Calculated properties

Calculations on Cs2TeSOF4 (space group No. 8) with r2SCAN yield a static dielectric constant κ of 8.

Calculations on SrHgO2 (space group P63/mmc) with r²SCAN+D3(BJ)-ATM yield a static dielectric constant κ of 7.

With PBEsol, we obtain for Li6SbAs (space group No. 187) (1/1 superlattice) a static dielectric constant κ of 13.

When unstrained MgAl2O4 (Fd-3m) is measured, the static permittivity is 8.75 (microwave dielectric measurement). With PBEsol, we obtain for MgAl2O4 (space group Cmcm) (+2.25% uniaxial strain along [100]) a static dielectric constant κ of 17.

Calculations on HfPb2GeO8 (space group Cmm2) with r2SCAN (remark: doubtful) yield a static dielectric constant κ of 20.

Calculations on PbFCl-type BaFCl (applied [001]–[110] shear of +2.4%) with PBEsol yield a static dielectric constant κ of 9.

With r2SCAN, we obtain for Zn2BeSe3 (space group No. 44) (at the lattice parameters of BeZn2S3) a static dielectric constant κ of 8.

With r2SCAN, we obtain for α-HfBaP2O8 (+0.75% axial strain in the [001] direction) a static dielectric constant κ of 13.

Calculations on Pb3Sr2BaSe5S (space group No. 1) with PBEsol yield a static dielectric constant κ of 28.

As measured, unstrained AgGaS2 (chalcopyrite, I-42d) has a static permittivity of 8.37. With PBEsol, we obtain for tetragonal silver thiogallate (+1.5% axial strain in the [001] direction) (remark: doubtful) a static dielectric constant κ of 10.

Calculations on SrO3 (space group Aea2) (+3% shear strain between [100] and [010]) with r2SCAN yield a static dielectric constant κ of 9.

With r2SCAN, we obtain for PoAlGaS4 (space group No. 82) a static dielectric constant κ of 12.